{"compound": "Li2MgMn3O8", "space_group": "R-3m", "system": "+2.4% uniaxial strain along [0001]", "method": "GGA-PBE", "largest spin moment on one atom [μB]": 2.875, "lab value": "unstrained Li2MgMn3O8 (cation-ordered cubic spinel, P4332): ordered moment = 3 μB (powder, for Mn, 1.8 K, SQUID magnetisation isotherm up to 7 T)"}
{"compound": "Sr2TiMnO6", "space_group": "No. 123", "system": "(001) biaxial strain, ε = -1.6%", "method": "SCAN", "remark": "not the ground state", "largest spin moment on one atom [μB]": 2.589}
{"compound": "CrSn7Ge2O20", "space_group": "C2/m", "method": "PBE+U", "largest spin moment on one atom [μB]": 2.170}
{"compound": "V2Fe2O3F9", "space_group": "P1", "method": "r²SCAN", "largest spin moment on one atom [μB]": 4.080}
{"compound": "Bi2FeScO6", "space_group": "No. 146", "system": "constrained to the Bi2FeAlO6 lattice", "method": "LDA+U", "largest spin moment on one atom [μB]": 4.100}
{"compound": "Lu8MnZn3", "space_group": "No. 186", "method": "GGA-PBE", "largest spin moment on one atom [μB]": 1.510}
{"compound": "Cd2MoSiO6", "space_group": "No. 225", "method": "GGA-PBEsol", "remark": "doubtful", "largest spin moment on one atom [μB]": 0.776}
{"compound": "Mn3SnSeO8", "space_group": "No. 43", "method": "PBE+U", "largest spin moment on one atom [μB]": 3.850}